| formula | space group | theory | remark | result | measured |
|---|---|---|---|---|---|
| Sm3Ni2Cd | Fd-3m | DFT-PBE | - | formation energy -0.16 eV/atom | - |
| zincblende cadmium monoxide | - | DFT-PBE | without LO-TO splitting | highest zone-center phonon 312 cm-1 | CdO (rocksalt, Fm-3m): highest zone-centre phonon 262 cm⁻¹ (infrared measurements) |
| tetragonal HfSnSiGeO8 | I-4m2 | SevenNet-0 (machine-learned potential) | - | shear modulus (Hill average) 83.27 GPa; Young's modulus (Hill average) 218.6 GPa; elastic constant C11 335.9 GPa; elastic constant C12 69.80 GPa; elastic constant C13 134.3 GPa; elastic constant C33 434.7 GPa | - |
| tetragonal lanthanum cobalt titanium oxide La2CoTiO6 | P4/mmm | PW91+U | - | density of states within about 0.2 eV of the Fermi level 0.234 states/eV per atom; spin polarisation near the Fermi level -65.70 %; largest spin moment on one atom 2.646 μB | La2CoTiO6 (P21/c): ordered moment 2.88 μB (for Co, 1.5 K, neutron powder diffraction) |